SevenNet-0 (machine-learned potential) gives NaCuHgSnSe4 in I-4 (+2.4% biaxial strain in the (110) plane, other dimensions held) a strain energy per atom of 8.163 meV per atom and a direction-averaged in-plane stress σip (positive for tension) of 1.818 GPa.
LDA predicts that SiGeS2Se2 in P1 has a theoretical Eg of 1.48 eV.
r2SCAN predicts that In3Al2As3Bi2 in R3m has an atomic volume of 29.9 Å^3/atom.
rSCAN predicts that Ti2Zr2N3 in C2/m (remark: doubtful: it includes the strain energy of another functional's geometry) has an enthalpy of formation of -1.74 eV per atom.
PBEsol predicts that Re2CoGa in F-43m has an atomic volume of 13.5 Å^3/atom.
PET-OMat-S (machine-learned potential) gives Cu2InSbO6 in R3 a frequency of the lowest Γ-point optical mode (negative values denote imaginary frequencies) of 75.31 cm-1.
PBEsol predicts that ordered In0.5Ga0.5P0.5As0.5 in Pmm2 (-1.2% uniaxial strain along [001]) has a theoretical minimum direct band gap of 0.298 eV.
LDA predicts that TaWGeSi3 in P4mm has a mean density of states in a window of roughly ±0.4 eV centred on EF of 0.242 states/eV per atom.
r2SCAN gives La6Al3ZnCd2 in Cmmm an enthalpy of formation of -0.38 eV per atom.
WC gives Bi2Se3 in P21/m (remark: without LO-TO splitting) a highest Γ-point phonon frequency of 176 cm-1. When Bi2Se3 (R-3m) is measured, the highest zone-centre phonon is 174.5 cm⁻¹ (single crystal, Raman scattering).
MACE-MPA-0 (machine-learned potential) predicts that Ag3As11 in Cm (-1% biaxial strain in the (001) plane) has an atomic volume of 25.4 Å^3/atom.
SCAN predicts that Ti2AlC in R3m has an atomic volume of 13.8 Å^3/atom.